First-principles data

We ran PBE on Cd3Zn3S4Se2 (P3m1, #156) (-1% biaxial strain parallel to (0001)) and found that its theoretical band gap is 0.64 eV.
When Ba2ZnMoO6 (Fm-3m, #225) is calculated with PBE, the min. optical phonon freq. at Γ (imag. as negative) is 98.50 1/cm.
When NbCr2As12 (C2/c, #15) is calculated with PBE, the maximum local spin moment is 1.540 Bohr magnetons.
When B1 AlN (uniaxially strained by +1% along [111]) is calculated with MEAM (force field), the min. optical phonon freq. at Γ (imag. as negative) is 427.0 1/cm.
We ran PBE+D3(BJ) on CdCl2 (Fm-3m, #225) and found that its total (electronic + ionic) dielectric constant is 19.2.
We ran PBEsol on cubic perovskite KNbO3 (biaxially strained by +2.25% in the (001) plane, cell otherwise fixed) and found that its min. optical phonon freq. at Γ (imag. as negative) is -299.8 1/cm, its relative permittivity εr (electronic contribution, averaged over directions) is 6.728, its orientationally averaged refractive index in the long-wavelength limit is 2.594 and its linear birefringence (e-ray index minus o-ray index) is -0.025. When unstrained KNbO3 (Amm2) is measured, the refractive index is 2.33 (at 633 nm). When unstrained KNbO3 (Pm-3m) is measured, the electronic permittivity is 4.69. When unstrained KNbO3 (orthorhombic, Amm2) is measured, the size of the birefringence is 0.1323 (single crystal, at 1064 nm).
When In3GaSe4 (P3m1, #156) (-1% biaxial strain parallel to (10-10)) is calculated with HSE06@PBE, the theoretical direct gap Eg,dir is 0.852 eV.
We ran LDA on SbBN2 (Pmmn, #59) and found that its density of states within about 0.2 eV of the Fermi energy is 0.260 states/eV per atom.
We ran PET-MAD-S 1.6 (machine-learned potential) on TiNbCuAl5 (P4/mmm, #123) (-1% biaxial strain parallel to (001)) and found that its E(ε) − E(0) is 2.648 meV atom⁻¹ and its ⟨σ∥⟩ (tension positive) is -2.836 GPa.
We ran MACE-MPA-0 (machine-learned potential) on Hf6CO (P312, #149) and found that its min. optical phonon freq. at Γ (imag. as negative) is 59.90 1/cm.
We ran HSE06@PBE on InAlN2 (P3m1, #156) (-0.5% biaxial strain parallel to (0001)) and found that its theoretical direct gap Eg,dir is 2.040 eV. When Al0.5In0.5N (alloy, wurtzite, P63mc) is measured, the optical gap is 2.56 eV (film, sputtered on sapphire, degenerate n-type 10^20-10^21 cm-3, Burstein-Moss shifted).
We ran LDA on Sr5CaSnGeO2 (Amm2, #38) and found that its volume is 24.0 Å³ per atom.